Calculated properties

| crystal | space group | case | theory | result | lab value |
|---|---|---|---|---|---|
| MgZnS2 | P-4m2 | +1.5% biaxial strain in the (001) plane, other dimensions held | GGA-PBEsol | calculated direct band gap 2.399 eV | - |
| Mn2N | Pnnm | -1% biaxial strain in the (001) plane | HSE06 hybrid DFT | net spin moment 2.03 μB per atom | - |
| Cr2BiTe6 | P-31m | - | HSEsol | net spin moment 0.52 μB per atom | - |
| TaCu2Al5 | I4/mmm | at 6 GPa | optB86b-vdW | electronic DOS in a window of about ±0.2 eV centered on the Fermi energy 0.373 states/eV per atom | - |
| Li3Ti5 | #123 | - | GGA-PBEsol | atomic volume 17.4 Å³/atom | - |
| Nb3Ta5 | #123 | - | GGA-PBEsol | formation energy per atom 0.00 eV per atom | - |
| cubic perovskite PbCsCl3 | - | - | r2SCAN meta-GGA | atomic volume 36.4 Å³/atom | volume = 35.22 Å³/atom (diffraction) |
| W3Mo5 | Imm2 | on the lattice of Nb3Mo5 | r2SCAN meta-GGA | electronic DOS in a window of about ±0.2 eV centered on the Fermi energy 0.501 states/eV per atom | - |